Comparing methods with experiment: volume

CoSnF6 (R-3)
- calculated, DFT (r2SCAN): 13.33 Å³/atom
- calculated, hybrid DFT (HSE06): 14.58 Å³/atom
- calculated, DFT (PBEsol): 13.6 Å³/atom
- calculated, DFT (PBE): 14.64 Å³/atom
- calculated, r2SCAN+U: 13.41 Å³/atom
- experiment: 13.65 Å³/atom (diffraction)

C12H18Cl2N2O2 (P-1)
- calculated, r2SCAN+rVV10: 9.31 Å³/atom
- experiment: 9.98 Å³/atom (298 K, diffraction)

(NH4)2TiF5 (Pnma)
- calculated, r2SCAN+U+rVV10: 8.2 Å³/atom
- experiment: 8.31 Å³/atom (293 K, diffraction)

Ce2CoSi3 (P6/mmm)
- calculated, DFT (r2SCAN): 19.56 Å³/atom
- experiment: 19.89 Å³/atom (diffraction)

C10H8O4 (C2/c)
- calculated, r2SCAN+rVV10: 8.49 Å³/atom
- experiment: 9.23 Å³/atom (150 K, diffraction)

Sb6O7(SO4)2 (Ccc2)
- calculated, DFT (r2SCAN): 14.81 Å³/atom
- experiment: 14.51 Å³/atom (296 K, diffraction)
- experiment: 14.67 Å³/atom (diffraction)

Mg2PtSi (P63/mmc)
- calculated, DFT-LDA: 16.38 Å³/atom
- calculated, hybrid DFT (HSE06): 16.8 Å³/atom
- calculated, DFT (r2SCAN): 16.85 Å³/atom
- calculated, r2SCAN-L: 16.85 Å³/atom
- calculated, DFT (PBEsol): 16.74 Å³/atom
- experiment: 16.73 Å³/atom (diffraction)

RbAgUS3 (Cmcm)
- calculated, DFT (r2SCAN): 26.52 Å³/atom
- calculated, r2SCAN+rVV10: 25.7 Å³/atom
- experiment: 25.76 Å³/atom (153 K, diffraction)

SrZn(SeO3)2 (P21/c)
- calculated, DFT (r2SCAN): 15.71 Å³/atom
- experiment: 15.53 Å³/atom (293 K, diffraction)

Ca2CdAs2 (Cm)
- calculated, r2SCAN+rVV10: 24.66 Å³/atom
- calculated, DFT (r2SCAN): 25.04 Å³/atom
- experiment: 25.00 Å³/atom (296 K, diffraction)

C2H18N18 (P-1)
- calculated, r2SCAN+rVV10: 8.28 Å³/atom
- experiment: 8.80 Å³/atom (193 K, diffraction)

BiCuP2Se6 (P-31c)
- calculated, HSE06+D3: 23.21 Å³/atom
- calculated, MACE-MPA-0+D3(BJ) (machine-learned potential): 24.26 Å³/atom
- calculated, r2SCAN+rVV10: 24.64 Å³/atom
- calculated, PBE+D3(BJ): 23.8 Å³/atom
- calculated, r2SCAN+D4: 24.82 Å³/atom
- experiment: 24.57 Å³/atom (293 K, diffraction)